Computed values

According to r2SCAN meta-GGA, Mg2La6Ca (space group C2/m, No. 12) (remark: metallic, and in good metals electrons carry most of the heat) has a Pugh's ratio B/G of 1.63, a longitudinal wave velocity of 3.17 km s⁻¹, a sound velocity vT (shear mode) of 1.84 km s⁻¹, a Debye sound velocity vD of 2.04 km s⁻¹, a ΘD of 185 K and a minimum lattice thermal conductivity of 0.35 W m⁻¹ K⁻¹.
At the r2SCAN meta-GGA level, La3Cu3As4 (space group I-43d) shows a Pugh's ratio B/G of 1.78, a longitudinal wave velocity of 4.51 km s⁻¹, a sound velocity vT (shear mode) of 2.56 km s⁻¹, a Debye sound velocity vD of 2.84 km s⁻¹, a ΘD of 307 K and a minimum lattice thermal conductivity of 0.70 W m⁻¹ K⁻¹.
According to r2SCAN meta-GGA, Ga2Pd2Mg7 (space group C2/m, No. 12) (remark: metallic, and in good metals electrons carry most of the heat) has a Pugh's ratio B/G of 1.79, a longitudinal wave velocity of 5.20 km s⁻¹, a sound velocity vT (shear mode) of 2.94 km s⁻¹, a Debye sound velocity vD of 3.27 km s⁻¹, a ΘD of 369 K and a minimum lattice thermal conductivity of 0.88 W m⁻¹ K⁻¹.
According to r2SCAN meta-GGA, Cu5Zn4Te3O18 (space group C2/c) has a Pugh's ratio B/G of 3.36, a longitudinal wave velocity of 5.52 km s⁻¹, a sound velocity vT (shear mode) of 2.55 km s⁻¹, a Debye sound velocity vD of 2.87 km s⁻¹, a ΘD of 382 K and a minimum lattice thermal conductivity of 1.2 W m⁻¹ K⁻¹.
According to r2SCAN meta-GGA, Au7Mg12Ba2 (space group P-6, No. 174) (remark: metallic, and in good metals electrons carry most of the heat) has a Pugh's ratio B/G of 3.14, a longitudinal wave velocity of 3.40 km s⁻¹, a sound velocity vT (shear mode) of 1.61 km s⁻¹, a Debye sound velocity vD of 1.81 km s⁻¹, a ΘD of 191 K and a minimum lattice thermal conductivity of 0.46 W m⁻¹ K⁻¹.
According to r²SCAN+rVV10, LaO (space group Fddd, No. 70) (remark: metallic, and in good metals electrons carry most of the heat) has a Pugh's ratio B/G of 2.10, a longitudinal wave velocity of 4.34 km s⁻¹, a sound velocity vT (shear mode) of 2.34 km s⁻¹, a Debye sound velocity vD of 2.62 km s⁻¹, a ΘD of 266 K and a minimum lattice thermal conductivity of 0.59 W m⁻¹ K⁻¹. Experiment gives LaO (Fm-3m) a Debye temperature of 305 K (polycrystal, calorimetric, normal-state heat capacity).
According to r²SCAN+rVV10, GdLiTe2 (space group R-3m, No. 166) has a Pugh's ratio B/G of 1.69, a longitudinal wave velocity of 3.26 km s⁻¹, a sound velocity vT (shear mode) of 1.88 km s⁻¹, a Debye sound velocity vD of 2.08 km s⁻¹, a ΘD of 202 K and a minimum lattice thermal conductivity of 0.41 W m⁻¹ K⁻¹.
At the r2SCAN meta-GGA level, ZrAgF6 (space group P-1, No. 2) shows a Pugh's ratio B/G of 1.16, a longitudinal wave velocity of 2.67 km s⁻¹, a sound velocity vT (shear mode) of 1.69 km s⁻¹, a Debye sound velocity vD of 1.86 km s⁻¹, a ΘD of 222 K and a minimum lattice thermal conductivity of 0.54 W m⁻¹ K⁻¹.
According to r2SCAN meta-GGA, Ni4Zn5Ga (space group C2/m) (remark: metallic, and in good metals electrons carry most of the heat) has a Pugh's ratio B/G of 2.60, a longitudinal wave velocity of 4.93 km s⁻¹, a sound velocity vT (shear mode) of 2.49 km s⁻¹, a Debye sound velocity vD of 2.79 km s⁻¹, a ΘD of 353 K and a minimum lattice thermal conductivity of 1.0 W m⁻¹ K⁻¹.
According to r²SCAN+rVV10, AsP3 (space group Pm) has a Pugh's ratio B/G of 1.22, a longitudinal wave velocity of 5.09 km s⁻¹, a sound velocity vT (shear mode) of 3.19 km s⁻¹, a Debye sound velocity vD of 3.51 km s⁻¹, a ΘD of 400 K and a minimum lattice thermal conductivity of 0.93 W m⁻¹ K⁻¹.
At the r²SCAN+U+rVV10 level, CoCu2F8 (space group P-1, No. 2) shows a Pugh's ratio B/G of 2.01, a longitudinal wave velocity of 4.69 km s⁻¹, a sound velocity vT (shear mode) of 2.57 km s⁻¹, a Debye sound velocity vD of 2.86 km s⁻¹, a ΘD of 375 K and a minimum lattice thermal conductivity of 1.1 W m⁻¹ K⁻¹.
According to r2SCAN meta-GGA, Ag3TaF8 (space group C2/c) has a Pugh's ratio B/G of 9.16, a longitudinal wave velocity of 3.12 km s⁻¹, a sound velocity vT (shear mode) of 0.96 km s⁻¹, a Debye sound velocity vD of 1.10 km s⁻¹, a ΘD of 136 K and a minimum lattice thermal conductivity of 0.49 W m⁻¹ K⁻¹.
According to r²SCAN+rVV10, C14H18Cl2HgN2 (space group P-4b2, No. 117) has a Pugh's ratio B/G of 3.13, a longitudinal wave velocity of 3.02 km s⁻¹, a sound velocity vT (shear mode) of 1.43 km s⁻¹, a Debye sound velocity vD of 1.61 km s⁻¹, a ΘD of 220 K and a minimum lattice thermal conductivity of 0.69 W m⁻¹ K⁻¹.
At the r2SCAN meta-GGA level, Zn5Al3 (space group R-3m) (remark: metallic, and in good metals electrons carry most of the heat) shows a Pugh's ratio B/G of 2.84, a longitudinal wave velocity of 4.78 km s⁻¹, a sound velocity vT (shear mode) of 2.34 km s⁻¹, a Debye sound velocity vD of 2.63 km s⁻¹, a ΘD of 316 K and a minimum lattice thermal conductivity of 0.86 W m⁻¹ K⁻¹.
At the r2SCAN meta-GGA level, Mn4WV3 (space group Pmmm, No. 47) (remark: metallic, and in good metals electrons carry most of the heat) shows a Pugh's ratio B/G of 1.29, a longitudinal wave velocity of 4.97 km s⁻¹, a sound velocity vT (shear mode) of 3.07 km s⁻¹, a Debye sound velocity vD of 3.39 km s⁻¹, a ΘD of 424 K and a minimum lattice thermal conductivity of 1.1 W m⁻¹ K⁻¹.
At the r2SCAN meta-GGA level, NaBrO4·H2O (space group C2/c, No. 15) shows a Pugh's ratio B/G of 2.05, a longitudinal wave velocity of 3.29 km s⁻¹, a sound velocity vT (shear mode) of 1.79 km s⁻¹, a Debye sound velocity vD of 1.99 km s⁻¹, a ΘD of 253 K and a minimum lattice thermal conductivity of 0.69 W m⁻¹ K⁻¹.
At the r2SCAN meta-GGA level, orthorhombic Y2TiO5 (space group Pnma) shows a Pugh's ratio B/G of 2.06, a longitudinal wave velocity of 7.16 km s⁻¹, a sound velocity vT (shear mode) of 3.89 km s⁻¹, a Debye sound velocity vD of 4.34 km s⁻¹, a ΘD of 544 K and a minimum lattice thermal conductivity of 1.5 W m⁻¹ K⁻¹.
At the r2SCAN meta-GGA level, Al4Ag2Ba3 (space group C2/m, No. 12) (remark: metallic, and in good metals electrons carry most of the heat) shows a Pugh's ratio B/G of 2.18, a longitudinal wave velocity of 3.59 km s⁻¹, a sound velocity vT (shear mode) of 1.91 km s⁻¹, a Debye sound velocity vD of 2.14 km s⁻¹, a ΘD of 205 K and a minimum lattice thermal conductivity of 0.43 W m⁻¹ K⁻¹.
According to r2SCAN meta-GGA, MgPd2Zn2 (space group C2/m) (remark: metallic, and in good metals electrons carry most of the heat) has a Pugh's ratio B/G of 4.29, a longitudinal wave velocity of 4.22 km s⁻¹, a sound velocity vT (shear mode) of 1.78 km s⁻¹, a Debye sound velocity vD of 2.01 km s⁻¹, a ΘD of 244 K and a minimum lattice thermal conductivity of 0.72 W m⁻¹ K⁻¹.
According to r2SCAN meta-GGA, Ga4Rh2RuLa (space group R-3m, No. 166) (remark: metallic, and in good metals electrons carry most of the heat) has a Pugh's ratio B/G of 2.05, a longitudinal wave velocity of 4.88 km s⁻¹, a sound velocity vT (shear mode) of 2.65 km s⁻¹, a Debye sound velocity vD of 2.96 km s⁻¹, a ΘD of 341 K and a minimum lattice thermal conductivity of 0.85 W m⁻¹ K⁻¹.
At the r2SCAN meta-GGA level, Y8IrZn2 (space group C2/m) (remark: metallic, and in good metals electrons carry most of the heat) shows a Pugh's ratio B/G of 2.52, a longitudinal wave velocity of 3.80 km s⁻¹, a sound velocity vT (shear mode) of 1.94 km s⁻¹, a Debye sound velocity vD of 2.17 km s⁻¹, a ΘD of 216 K and a minimum lattice thermal conductivity of 0.48 W m⁻¹ K⁻¹.
According to r2SCAN meta-GGA, CaNb2O6 (space group Pbcn) has a Pugh's ratio B/G of 1.97, a longitudinal wave velocity of 6.19 km s⁻¹, a sound velocity vT (shear mode) of 3.41 km s⁻¹, a Debye sound velocity vD of 3.80 km s⁻¹, a ΘD of 486 K and a minimum lattice thermal conductivity of 1.3 W m⁻¹ K⁻¹.
At the r2SCAN meta-GGA level, Au3PtLa4 (space group Pmm2, No. 25) (remark: metallic, and in good metals electrons carry most of the heat) shows a Pugh's ratio B/G of 4.39, a longitudinal wave velocity of 3.07 km s⁻¹, a sound velocity vT (shear mode) of 1.28 km s⁻¹, a Debye sound velocity vD of 1.45 km s⁻¹, a ΘD of 144 K and a minimum lattice thermal conductivity of 0.35 W m⁻¹ K⁻¹.
According to r2SCAN meta-GGA, SrPbGeO4 (space group P212121) has a Pugh's ratio B/G of 1.69, a longitudinal wave velocity of 4.20 km s⁻¹, a sound velocity vT (shear mode) of 2.41 km s⁻¹, a Debye sound velocity vD of 2.68 km s⁻¹, a ΘD of 319 K and a minimum lattice thermal conductivity of 0.80 W m⁻¹ K⁻¹.
According to r2SCAN meta-GGA, Ga2Ir (space group Cmcm, No. 63) (remark: metallic, and in good metals electrons carry most of the heat) has a Pugh's ratio B/G of 2.17, a longitudinal wave velocity of 4.92 km s⁻¹, a sound velocity vT (shear mode) of 2.63 km s⁻¹, a Debye sound velocity vD of 2.94 km s⁻¹, a ΘD of 352 K and a minimum lattice thermal conductivity of 0.92 W m⁻¹ K⁻¹.
At the r2SCAN meta-GGA level, GdSiO (space group R-3m, No. 166) shows a Pugh's ratio B/G of 1.62, a longitudinal wave velocity of 5.63 km s⁻¹, a sound velocity vT (shear mode) of 3.27 km s⁻¹, a Debye sound velocity vD of 3.63 km s⁻¹, a ΘD of 414 K and a minimum lattice thermal conductivity of 0.99 W m⁻¹ K⁻¹.
According to r²SCAN+U, RuNiSr4O8 (space group Cmmm, No. 65) has a Pugh's ratio B/G of 1.96, a longitudinal wave velocity of 6.15 km s⁻¹, a sound velocity vT (shear mode) of 3.39 km s⁻¹, a Debye sound velocity vD of 3.77 km s⁻¹, a ΘD of 473 K and a minimum lattice thermal conductivity of 1.3 W m⁻¹ K⁻¹.
According to r2SCAN meta-GGA, IrTbGe2 (space group Immm, No. 71) (remark: metallic, and in good metals electrons carry most of the heat) has a Pugh's ratio B/G of 2.18, a longitudinal wave velocity of 4.47 km s⁻¹, a sound velocity vT (shear mode) of 2.39 km s⁻¹, a Debye sound velocity vD of 2.67 km s⁻¹, a ΘD of 298 K and a minimum lattice thermal conductivity of 0.72 W m⁻¹ K⁻¹.
According to r2SCAN meta-GGA, α-Sm2S3 has a Pugh's ratio B/G of 2.06, a longitudinal wave velocity of 4.88 km s⁻¹, a sound velocity vT (shear mode) of 2.65 km s⁻¹, a Debye sound velocity vD of 2.96 km s⁻¹, a ΘD of 310 K and a minimum lattice thermal conductivity of 0.70 W m⁻¹ K⁻¹.
At the r2SCAN meta-GGA level, Ag6SiO8S (space group I4_1/amd, No. 141) shows a Pugh's ratio B/G of 3.68, a longitudinal wave velocity of 4.28 km s⁻¹, a sound velocity vT (shear mode) of 1.91 km s⁻¹, a Debye sound velocity vD of 2.16 km s⁻¹, a ΘD of 269 K and a minimum lattice thermal conductivity of 0.79 W m⁻¹ K⁻¹.
According to r2SCAN meta-GGA, VTa (space group P6_3/mmc, No. 194) (remark: metallic, and in good metals electrons carry most of the heat) has a Pugh's ratio B/G of 3.18, a longitudinal wave velocity of 4.94 km s⁻¹, a sound velocity vT (shear mode) of 2.32 km s⁻¹, a Debye sound velocity vD of 2.61 km s⁻¹, a ΘD of 310 K and a minimum lattice thermal conductivity of 0.85 W m⁻¹ K⁻¹. Experiment gives Ta0.5V0.5 (alloy, Im-3m) a Debye temperature of 273 K (calorimetric, low-temperature specific heat).
At the r2SCAN meta-GGA level, ZnSc3C4 (space group Immm, No. 71) (remark: metallic, and in good metals electrons carry most of the heat) shows a Pugh's ratio B/G of 1.35, a longitudinal wave velocity of 8.45 km s⁻¹, a sound velocity vT (shear mode) of 5.15 km s⁻¹, a Debye sound velocity vD of 5.69 km s⁻¹, a ΘD of 747 K and a minimum lattice thermal conductivity of 2.0 W m⁻¹ K⁻¹.